At the evGW@r²SCAN level, trigonal W3S5Se in P3m1, No. 156 shows a calculated band gap E_g of 1.5 eV.
According to HSE, tetragonal AlB2N3 in P-4m2, No. 115 (at 1.5 GPa) has a calculated band gap E_g of 3.5 eV.
At the HSE12s level, HfZrTi2Nb2N6 in Amm2 shows a calculated band gap E_g of 0.0 eV.
At the HSE level, Ca3Zn in Pm-3m (on the lattice of Ca3Mg) shows a calculated band gap E_g of 0.0 eV.
At the DFT-LDA level, Cr2MoSi in Ama2 shows a calculated band gap E_g of 0.0 eV.
At the SCAN+rVV10 level, monoclinic TlAuI2 in C2/m, No. 12 shows a calculated band gap E_g of 1.7 eV.
At the AM05 level, tetragonal ReAlSi in P4/nmm, No. 129 shows a calculated band gap E_g of 0.3 eV.
According to SCAN, tetragonal Sc4AsS4 in I4/m, No. 87 has a calculated band gap E_g of 0.0 eV.
At the rev-vdW-DF2 level, orthorhombic Bi2OS2 in Ibam, No. 72 (shear strain of +3% between the [100] and [001] directions) shows a calculated band gap E_g of 1.4 eV. In the lab, Bi2OS2 (P4/nmm) shows an optical gap of 0.99 eV (from a Tauc plot that assumes a direct transition, at an unstated temperature, by diffuse reflectance, on a powder).
At the HSE level, orthorhombic In2Ga3BP6 in Pmm2, No. 25 (using the In2Ga3BAs6 cell parameters) shows a calculated band gap E_g of 1.1 eV.
According to r²SCAN, Ru2Co2Ni in P2/m (-3% biaxial strain in the (001) plane, other dimensions held) has a calculated band gap E_g of 0.0 eV.
At the HSE level, orthorhombic Ru7Ir in Cmm2, No. 35 shows a calculated band gap E_g of 0.0 eV.
According to r²SCAN+D3(BJ)-ATM, double perovskite tricalcium tungstate has a calculated band gap E_g of 3.6 eV. Experimentally, it has a band gap of 3.6 eV (powder, diffuse reflectance).
According to N12, tetragonal NaAuAl2Se4 in I-4, No. 82 has a calculated band gap E_g of 1.1 eV.
At the r²SCAN level, cubic Cs2NaCdF6 in Fm-3m, No. 225 shows a calculated band gap E_g of 0.0 eV.
According to HSE, orthorhombic Pb2Sn2SeS2Te in Pmmm, No. 47 has a calculated band gap E_g of 0.0 eV.